DFT results

NiO (R-3m, rhombohedral), biaxially strained by +1.5% in the (0001) plane / AM05+U / net moment: 0.00 μB per atom
Li4Co3TeO8 (R-3m, rhombohedral) / PBE+U / net moment: 0.56 μB per atom
NbIrCoNi (Pmmm, orthorhombic) / DFT (PBE) / net moment: 0.17 μB per atom
NbVO4 (Cmmm, orthorhombic), uniaxial strain ∥ [001]: +2.25%, transverse dimensions constant / revTPSS / net moment: 0.33 μB per atom
CoNiSi (F-43m) / rSCAN / net moment: 0.64 μB per atom
Fe3Co2Ni (Cmmm, orthorhombic), keeping the Fe3Co2Pd lattice / DFT (PBEsol) / net moment: 2.12 μB per atom
Cs4CoGe2O7 (P-1, triclinic) / DFT (r2SCAN) / net moment: 0.21 μB per atom
Mn2HgSi (Pmmm, orthorhombic), keeping the Mn2HgGe lattice / DFT (PBEsol) / net moment: 1.39 μB per atom
FeNi2O3 (P-3m1), +0.8% biaxial strain in the (10-10) plane / DFT (PBEsol) (remark: not the ground state) / net moment: 1.16 μB per atom
Heusler Co2FeGe (Fm-3m) / DFT (PBE) / net moment: 1.42 μB per atom [measured: saturation moment per atom 1.525 μB (polycrystal, magnetometry)]
Ag3Fe2VO6 (C2/m) / DFT (r2SCAN) / net moment: 0.00 μB per atom
Cd3MgCu2O6 (P31m, trigonal) / DFT (PBEsol) / net moment: 0.17 μB per atom
FeGe2 (Fmmm), +2% biaxial strain in the (110) plane / RPBE / net moment: 0.00 μB per atom
perovskite RbMnF3 (Pm-3m) / DFT (PBE) (remark: not the ground state) / net moment: 1.00 μB per atom
TiV3O8 (P2/m, monoclinic) / DFT (LDA) / net moment: 0.24 μB per atom
VCr2AlO6 (R3, rhombohedral), biaxially strained by +2% in the (0001) plane / HSEsol (remark: not the ground state) / net moment: 0.80 μB per atom
LiPbV2F9 (C2/c) / PBE+U / net moment: 0.00 μB per atom
Hf2MoWFe8 (P3m1, trigonal) / DFT (PBEsol) (remark: doubtful) / net moment: 0.18 μB per atom
FeCoB2 (P21/m, monoclinic), biaxially strained by -3% in the (100) plane, cell otherwise fixed / DFT (PBEsol) / net moment: 0.24 μB per atom
YCo3 (R-3m, rhombohedral), biaxially strained by -1.6% in the (0001) plane / DFT (PBEsol) / net moment: 0.78 μB per atom [measured: YCo3 (R-3m): net moment 0.45 μB/atom (by vibrating-sample magnetometry, on a powder)]
EuRu2GaAs (I4mm, tetragonal) / DFT (PBE) / net moment: 1.37 μB per atom
rutile FeF2 (P42/mnm, tetragonal), under uniaxial strain of +1% in the [001] direction / DFT (PBE) / net moment: 0.00 μB per atom [measured: FeF2 (amorphous): saturation moment per atom 1.3 μB (film, approximate; saturated at high field, below 21 K, magnetization)]
FeNbS2Se2 (P-6m2, hexagonal) / DFT (LDA) / net moment: 0.24 μB per atom
HfNi3B4 (P63/m, hexagonal) / DFT (PBE) / net moment: 0.00 μB per atom
Ba2RuNbO6 (P4/mmm, tetragonal), under uniaxial strain of +3% in the [110] direction / WC / net moment: 0.10 μB per atom
Pb2TiRuO6 (Pmm2) / AM05 / net moment: 0.06 μB per atom
MnTe2 (Pa-3, cubic) / DFT (PBE) / net moment: 1.07 μB per atom
CrZnSSe (Cm) / DFT (PBEsol) (remark: not the ground state) / net moment: 0.00 μB per atom
ZnMnTe2 (Pmmm, orthorhombic), keeping the CdMnTe2 lattice / DFT (PBEsol) / net moment: 0.00 μB per atom
TiVO4 (I41md, tetragonal), biaxially strained by +2.25% in the (001) plane, cell otherwise fixed / DFT (PBEsol) / net moment: 0.17 μB per atom
NbMoO5 (Amm2, orthorhombic), pressure: 8 GPa / DFT (PBE) / net moment: 0.09 μB per atom
Lu5Fe19C6 (P6/mmm) / DFT (PBE) / net moment: 0.91 μB per atom